First-principles data

Au8 Bi1 Cu4 [C2/m, monoclinic] / DFT (PBEsol) / near-Fermi-level density of states (DOS, window half-width ≈ 0.4 eV) 0.365 states/eV per atom
Fe8 Mg1 Ta3 [P3m1, trigonal], point defect Mg_{Ta}^× (next to 12 Fe, 1 Mg and 3 Ta), 36-atom host supercell / TASK / near-Fermi-level density of states (DOS, window half-width ≈ 0.4 eV) 0.531 states/eV per atom / spin polarization near the Fermi level -2.25 % / net spin magnetic moment per cell 45.87 Bohr magnetons / maximum site-projected spin moment 2.410 Bohr magnetons
V7 Zn1 [R-3m, rhombohedral], point defect Mg_{Zn}, substitution level 1/4 / hybrid DFT (HSE06) / near-Fermi-level density of states (DOS, window half-width ≈ 0.4 eV) 0.754 states/eV per atom
Pt1 Se1 Te1 [P3m1, trigonal] / WC / near-Fermi-level density of states (DOS, window half-width ≈ 0.4 eV) 0.366 states/eV per atom
Ag1 Cu5 Ni1 [I4mm, tetragonal], point defect Cu_{Ag}^×, 35-atom host supercell / r2SCAN+SOC / near-Fermi-level density of states (DOS, window half-width ≈ 0.4 eV) 0.522 states/eV per atom
As2 Ga5 In1 N4 [Cm, monoclinic], point defect V_{N}^× (site 2 of 4), 36-atom host supercell / DFT (PBEsol) / near-Fermi-level density of states (DOS, window half-width ≈ 0.4 eV) 0.143 states/eV per atom
As3 Ga1 La2 Pd4 [C222, orthorhombic] / MS-PBEl / near-Fermi-level density of states (DOS, window half-width ≈ 0.4 eV) 0.449 states/eV per atom
Cu2GeSe3 [P31m], Al substituting for Ge, 1 in 6 / HISS (remark: doubtful: the cell isn't fully relaxed) / near-Fermi-level density of states (DOS, window half-width ≈ 0.4 eV) 0.145 states/eV per atom
LaScCu4 [P6/mmm], neutral Sc-on-La antisite, 24-atom cell / DFT (r2SCAN) / near-Fermi-level density of states (DOS, window half-width ≈ 0.4 eV) 0.688 states/eV per atom
As7 Pb2 Sb7 Y12 [P-1, triclinic], dopants close together / OFR2 / near-Fermi-level density of states (DOS, window half-width ≈ 0.4 eV) 0.299 states/eV per atom
ScTaAl4 [F-43m], La substituting for Sc, 1 in 4 / r2SCAN+rVV10+SOC / near-Fermi-level density of states (DOS, window half-width ≈ 0.4 eV) 0.307 states/eV per atom
Hf2TiCu4Si4 [C2/m], neutral Cu-on-Si antisite (next to 2 Cu, 4 Hf, 1 Si and 2 Ti), 33-atom cell / DFT (r2SCAN) / near-Fermi-level density of states (DOS, window half-width ≈ 0.4 eV) 0.383 states/eV per atom
hP12-WB2, point defect Co_{W}, substitution level 1/16 / r2SCAN+rVV10 / near-Fermi-level density of states (DOS, window half-width ≈ 0.4 eV) 0.278 states/eV per atom
Co1 Ru1 Si3 V1 [R3m, rhombohedral], point defect Vac_{Co}^×, 24-atom host supercell / MS1 / near-Fermi-level density of states (DOS, window half-width ≈ 0.4 eV) 0.508 states/eV per atom
Cu2 Ir1 [P-3m1, trigonal], point defect Pd_{Cu}, substitution level 1/18 / DFT (PBEsol) / near-Fermi-level density of states (DOS, window half-width ≈ 0.4 eV) 0.719 states/eV per atom
Sr2Pd5Au5 [Pmmm], In substituting for Au (12-fold site), 1 in 10 / DFT (r2SCAN) / near-Fermi-level density of states (DOS, window half-width ≈ 0.4 eV) 0.362 states/eV per atom
Bi2 Ge2 Mg1 Pt7 [Fmmm, orthorhombic] / AM05 / near-Fermi-level density of states (DOS, window half-width ≈ 0.4 eV) 0.544 states/eV per atom
A15 Nb3In, point defect W_{In}, substitution level 1/8 / DFT (PBEsol) / near-Fermi-level density of states (DOS, window half-width ≈ 0.4 eV) 1.152 states/eV per atom
Ir3 Mo2 Rh3 [P-6m2, hexagonal], point defect N_{i}^×, 24-atom host supercell / DFT (PBEsol) / near-Fermi-level density of states (DOS, window half-width ≈ 0.4 eV) 0.766 states/eV per atom
Al12 Mn1 [Im-3, cubic], point defect Pb_{Mn}, substitution level 1/4 / DFT (LDA) / near-Fermi-level density of states (DOS, window half-width ≈ 0.4 eV) 0.378 states/eV per atom
P4 Ru6 Zr1 [P-6m2, hexagonal], point defect P_{Ru}^× (4-fold site), 33-atom host supercell / r2SCAN+SOC / near-Fermi-level density of states (DOS, window half-width ≈ 0.4 eV) 0.389 states/eV per atom
B19 MoIr [Pmma] / DFT (r2SCAN) / near-Fermi-level density of states (DOS, window half-width ≈ 0.4 eV) 0.681 states/eV per atom
Hf4S5Te3 [Pm], neutral Hf vacancy (site 4 of 4), 24-atom cell / rVV10 (remark: doubtful: the average over energy may be far from the value at the Fermi level itself, and can even change the other way) / near-Fermi-level density of states (DOS, window half-width ≈ 0.4 eV) 0.124 states/eV per atom
TaW3Se7Te [P3m1], neutral W vacancy (site 3 of 3), 48-atom cell / rVV10 / near-Fermi-level density of states (DOS, window half-width ≈ 0.4 eV) 0.470 states/eV per atom
C1 N4 V2 W3 [P3m1, trigonal], point defect Vac_{W}^× (site 3 of 3), 40-atom host supercell / r2SCAN+SOC / near-Fermi-level density of states (DOS, window half-width ≈ 0.4 eV) 0.199 states/eV per atom
Hf1 Pd3 Se1 Te7 [P3m1, trigonal], point defect Pb_{Pd} (site 3 of 3), substitution level 1/9 / HSEsol / near-Fermi-level density of states (DOS, window half-width ≈ 0.4 eV) 0.297 states/eV per atom
Ag1 Ca2 Cu3 Sn4 [P-4m2, tetragonal] / hybrid DFT (HSE06) / near-Fermi-level density of states (DOS, window half-width ≈ 0.4 eV) 0.326 states/eV per atom
Fe3 Ni4 Pt1 [I4/mmm, tetragonal] / r2SCAN+rVV10 / near-Fermi-level density of states (DOS, window half-width ≈ 0.4 eV) 0.586 states/eV per atom / spin polarization near the Fermi level -54.40 % / maximum site-projected spin moment 3.184 Bohr magnetons
S3 Se1 Sn1 V1 [Ima2, orthorhombic], point defect Cl_{Se}, x_Cl = 25% / DFT (r2SCAN) / near-Fermi-level density of states (DOS, window half-width ≈ 0.4 eV) 0.359 states/eV per atom / spin polarization near the Fermi level 77.44 % / net spin magnetic moment per cell 4.998 Bohr magnetons / maximum site-projected spin moment 1.499 Bohr magnetons
Al1 B2 Fe2 [P4/mbm, tetragonal] / mBEEF / near-Fermi-level density of states (DOS, window half-width ≈ 0.4 eV) 0.161 states/eV per atom / spin polarization near the Fermi level 31.44 % / maximum site-projected spin moment 1.578 Bohr magnetons [experiment: Al1 B2 Fe2 (orthorhombic Al1 B2 Fe2 type, Cmmm): ordered moment = 1.4 μB (for Fe, neutron powder diffraction)]
Fe5Co3 [R-3m] / DFT (r2SCAN) / near-Fermi-level density of states (DOS, window half-width ≈ 0.4 eV) 0.319 states/eV per atom / spin polarization near the Fermi level -15.11 % / maximum site-projected spin moment 2.993 Bohr magnetons
Ba1 In6 Pt4 [P-6m2, hexagonal], point defect In_{Pt}^× (8-fold site), 33-atom host supercell / HSE03 / near-Fermi-level density of states (DOS, window half-width ≈ 0.4 eV) 0.310 states/eV per atom